First-principles data

HfCl2 (space group No. 42) by PET-OMAD-S+D3(BJ) (machine-learned potential) -> cell volume per atom 19.7 Å³/atom
pyrite-type SiO2 by DFT (LDA) -> cell volume per atom 7.2 Å³/atom; vs measured: SiO2 (P3221): volume = 12.56 Å³/atom (298 K, diffraction)
MnFe4AgSe8 (space group No. 216) by PET-OMat-S (machine-learned potential) (remark: not the ground state) -> cell volume per atom 19.7 Å³/atom
V3TaGe8 (space group No. 71) by DFT-PBEsol -> cell volume per atom 14.8 Å³/atom
In2CaSb (space group No. 123) by LAK -> cell volume per atom 28.8 Å³/atom
YbMn2Ge2 (space group I4/mmm), -1.6% biaxial strain in the (001) plane by DFT-PBEsol (remark: not the ground state) -> cell volume per atom 15.8 Å³/atom; vs measured: unstrained YbMn2Ge2 (I4/mmm): volume = 17.89 Å³/atom (diffraction)
Cd2Co (space group No. 70) by DFT-PBEsol -> cell volume per atom 17.1 Å³/atom
NiPtFe3Cr (space group No. 25), P = 2.5 GPa by DFT-PBEsol (remark: doubtful) -> cell volume per atom 11.6 Å³/atom
B2 SnTe, P = 2 GPa by DFT-r2SCAN -> cell volume per atom 28.1 Å³/atom; vs measured: SnTe (Fm-3m) at ambient pressure: volume = 31.45 Å³/atom (diffraction)
SiSn (space group No. 91) by DFT-PBEsol -> cell volume per atom 26.6 Å³/atom
CuFeTi2 (space group No. 123) by AM05 -> cell volume per atom 13.1 Å³/atom
TaAl2N3O (space group No. 71) by DFT-PBEsol -> cell volume per atom 12.0 Å³/atom
InGa2Al2P5 (space group C2221) by GFN1-xTB (tight binding) -> cell volume per atom 22.6 Å³/atom
MoW2 (space group No. 63), (001) biaxial strain, ε = +1.6% by DFT-PBEsol -> cell volume per atom 15.8 Å³/atom
Pb2GeMgTe4 (space group No. 65), P = 4 GPa by DFT-PBEsol -> cell volume per atom 27.9 Å³/atom
SnNi5Sb (space group No. 123) by DFT-PBEsol -> cell volume per atom 13.7 Å³/atom
PdCo (space group No. 221) by mBEEF (remark: doubtful: the run may have ended in a false, metastable or unconverged electronic or spin state) -> cell volume per atom 13.1 Å³/atom
AlB2-type HfB2 (space group No. 191) by r2SCAN-L -> cell volume per atom 9.9 Å³/atom; vs measured: volume = 9.90 Å³/atom (diffraction)
PtZnRh6 (space group No. 65) by DFT-PBEsol -> cell volume per atom 13.6 Å³/atom
Cd3Zn2Se3Te2 (space group R3m), at 4 GPa by SOGGA -> cell volume per atom 21.1 Å³/atom
ZnCd2MgTe4 (space group No. 111) by DFT-PBEsol -> cell volume per atom 32.4 Å³/atom
Hf2CaBaO6 (space group No. 38) by DFT-r2SCAN -> cell volume per atom 14.0 Å³/atom
Ti2HfN3 (space group No. 12) by DFT-r2SCAN -> cell volume per atom 10.3 Å³/atom
Nb5W4Co (space group P4/mmm), +3% biaxial strain in the (100) plane by DFT-r2SCAN (remark: not the ground state; doubtful) -> cell volume per atom 16.9 Å³/atom